Computed values

Compound & Symmetry & Method & Computed band gap [eV] & lab value \\
\hline
Ca2InN & Cmcm & hybrid DFT (HSE06) & 0.00 & band gap = 0 eV (a metal, no gap) \\
InCsO2 & #194 & r2SCAN+rVV10 & 2.75 & - \\